{"formula": "NiMnAs", "sg": "No. 160", "xc": "DFT (r2SCAN)", "heat of formation [eV/atom]": -0.37}
{"formula": "MoFe₂Li₂O₅", "sg": "No. 2", "case": "transition: Curie", "xc": "PBE+U linear response", "linear-response Curie–Weiss temperature Θ_CW [K]": -169}
{"formula": "Pa₂RbCsSe₆", "sg": "No. 11", "xc": "DFT (r2SCAN)", "calculated density [g cm⁻³]": 5.55, "decomposition energy ΔE_d (compound minus competing phases) [meV/atom]": 27, "E_coh per atom [eV/atom]": 4.55}
{"formula": "PtScB₂", "sg": "No. 62", "xc": "DFT (r2SCAN)", "mean atomic volume [Å³ per atom]": 11.8}
{"formula": "Pb₂BaIF₅", "sg": "No. 129", "xc": "r2SCAN+rVV10", "mean atomic volume [Å³ per atom]": 19.8}
{"formula": "Zn(ClO4)2", "sg": "R-3", "xc": "r2SCAN+rVV10", "net magnetic moment μ [μ_B/atom]": 0.00}
{"formula": "MoNbSr₂O₆", "sg": "No. 14", "xc": "hybrid DFT (HSE06)", "theoretical smallest valence-to-conduction band separation at the same k-point [eV]": 1.54}
{"formula": "tetragonal TlSe", "sg": "No. 140", "xc": "hybrid DFT (HSE06)", "theoretical smallest valence-to-conduction band separation at the same k-point [eV]": 1.23, "measured": "smallest direct gap 0.99 eV (in the basal plane, polarised optical measurement)"}